tantalum phosphide TaP [P6̄m2] | LDA (VWN) | N(E) within ~0.2 eV of E_F: 0.150 states/eV per atom | mean Fermi velocity ⟨v_F⟩: 4.008 10⁵ m/s
antifluorite Li₂S, (111) biaxial strain, ε = -2.4% | AM05 | calculated VBM–CBM gap: 3.24 eV
scheelite-type AgReO₄ | HSE06@PBE | calculated min. direct gap: 3.917 eV
CaCN₂ [R3̄m] | DFT (PBEsol) | Voigt–Reuss–Hill shear modulus: 19.57 GPa | E_Hill: 54.02 GPa | elastic stiffness constant C11: 103.0 GPa | elastic stiffness constant C12: 38.45 GPa | elastic stiffness constant C13: 56.79 GPa
chalcopyrite CuInTe₂, under 6 GPa pressure | DFT (PBEsol) | ΔV/V: -8.949 %
BN [P6₃/mmc] | DFT (PBEsol) | calculated min. direct gap: 5.232 eV; vs expt.: BN (hexagonal (layered), P63/mmc): smallest direct gap = 6.42 eV (film, 300 K, photocurrent excitation spectroscopy)
ordered In₀.₅Al₀.₅N [R3m] | WC | harmonic mean of the directional hole effective masses: 0.335 m_0
potassium mercury oxide K₂HgO₂ [I4/mmm] | PET-OMat-S (machine-learned potential) | average κ_L at room temperature: 1.628 W/mK | 300 K lattice thermal conductivity (LTC) transverse to the c axis: 1.476 W/mK | c-axis phonon thermal conductivity κ_ph at room temperature: 1.930 W/mK | Tr(κ_L)/3 at room temperature with zero isotopic mass variance: 1.633 W/mK
ScAlN2 [P4/mmm] | LDA (VWN) (remark: doubtful: it includes the strain energy of another functional's geometry) | mixing energy relative to ScN and AlN in the Fm3̄m structure: 192.8 meV/atom
C15 TaV2 [Fd-3m] | AM05 | E_f: -0.11 eV atom⁻¹
fluorite CdF₂, [001] axis strained uniaxially by -2% | DFT (PBEsol) | E_strained − E_unstrained: 2.627 meV/atom | σ (uniaxial, tension positive): -2.932 GPa
titanium aluminum nitride TiAlN₂ [P4̄m2] | DFT (PBE) | elastic stiffness constant C13: 145.8 GPa | elastic stiffness constant C33: 277.8 GPa | elastic stiffness constant C44: 97.90 GPa | Poisson's ratio ν_H in the Hill approximation: 0.309 | polycrystalline longitudinal sound velocity: 9.009 km s⁻¹ | S-wave velocity of the polycrystalline material: 4.734 km s⁻¹
HfMoN2 [P-6m2] | DFT (r2SCAN) | E_f: -1.03 eV atom⁻¹
Al, [110] axis strained uniaxially by +0.5% | DFT (PBEsol) | mass density: 2.761 g/cm^3 | nearest-neighbor distance averaged over all atoms: 2.835 angstrom | shortest Al nearest-neighbour distance: 2.835 angstrom | distance from Al to its farthest first-shell neighbor: 2.853 angstrom | mean transverse strain ε_trans: -0.090 %; vs expt.: unstrained Al (fcc, Fm-3m): density = 2.7 g/cm³
LaNi2P2 [I4/mmm] | DFT (PBEsol) | bulk modulus: 139 GPa
TaSi₃C₄ [P3m1] | GFN1-xTB (tight binding) | volume per atom: 11.9 Å^3/atom
hafnium tantalum carbide HfTaC₂ [P4/mmm], 1:1 superlattice | DFT (PBEsol) | mass density: 13.84 g/cm^3 | nearest-neighbor distance averaged over all atoms: 2.250 angstrom | lattice constant a: 3.198 angstrom | cell parameter along the c axis: 4.500 angstrom | avg. distance from Ta to its 6 NNs: 2.257 angstrom | avg. distance from Hf to its 6 NNs: 2.257 angstrom; vs expt.: Ta0.5Hf0.5C (alloy, rock salt, Fm-3m): density = 13.6 g/cm³ (X-ray diffraction)
yttrium aluminum nitride YAlN₂ [P3m1], (0001) biaxial strain, ε = -2% | DFT (LDA) | volume per atom: 13.5 Å^3/atom
wurtzite BeSe | PBE+D3(BJ) | volume per atom: 16.7 Å^3/atom
aluminum scandium indium nitride AlScIn₂N₄ [R3̄m] | DFT (PBEsol) | harmonic mean of the directional hole effective masses: 0.570 m_0 | Voigt–Reuss–Hill shear modulus: 116.9 GPa | E_Hill: 294.3 GPa | elastic stiffness constant C11: 380.5 GPa | elastic stiffness constant C12: 132.5 GPa
zinc-blende AlP [F-43m] | DFT (PBEsol) | electron band mass: 0.32 m_0
scandium lead selenide ScPbSe₂ [P4/mmm] | PET-OMAD-S (machine-learned potential) | volume per atom: 24.3 Å^3/atom
W-Re compound WRe [Pm3̄m] | PW91 | E_f: 0.09 eV atom⁻¹
rutile GeO2 [P42/mnm], -1.2% biaxial strain in the (001) plane | PBE+D3(BJ) | volume per atom: 9.4 Å^3/atom; vs expt.: unstrained GeO2 (P42/mnm): volume = 9.20 Å³/atom (diffraction)
hexagonal Li3P [P63/mmc], +2% biaxial strain in the (0001) plane, other dimensions held | PET-OMat-S (machine-learned potential) | lowest optical phonon frequency at Γ (imaginary shown as negative): 114.7 cm^-1
Ti₂CSn MAX phase, [0001] axis strained uniaxially by -1% | DFT (PBEsol) (remark: doubtful: the result may have an error that comes from the set-up or the analysis) | phonon-limited electrical resistivity ρ_c at room temperature: 24.98 micro-ohm cm
AlBNP [P3m1], (0001) biaxial strain, ε = +2.4% | GW (G0W0@PBE) | calculated min. direct gap: 2.259 eV
Y-Pt-Sn compound YPt₂Sn [Fm3̄m] | DFT (LDA) (remark: without LO-TO splitting) | maximum zone-center phonon frequency (no LO-TO splitting): 179 cm^-1
diamond (C), under 12 GPa pressure | DFT (PBEsol) | bulk modulus: 494 GPa; vs expt.: C (diamond, Fd-3m) at ambient pressure: bulk modulus = 442 GPa
SrGa4 [Fmmm] | PET-OMAD-S (machine-learned potential) | volume per atom: 20.5 Å^3/atom; vs expt.: SrGa4 (I4/mmm): volume = 21.22 Å³/atom (120 K, diffraction)
NbW2 [I4/mmm] | DFT (PBEsol) | volume per atom: 16.2 Å^3/atom
scandium aluminum nitride ScAl₂N₃ [P3m1] | DFT (PBEsol) | elastic stiffness constant C13: 92.41 GPa | elastic stiffness constant C33: 372.2 GPa | elastic stiffness constant C44: 28.29 GPa | Poisson's ratio ν_H in the Hill approximation: 0.346 | polycrystalline longitudinal sound velocity: 8.781 km s⁻¹ | S-wave velocity of the polycrystalline material: 4.264 km s⁻¹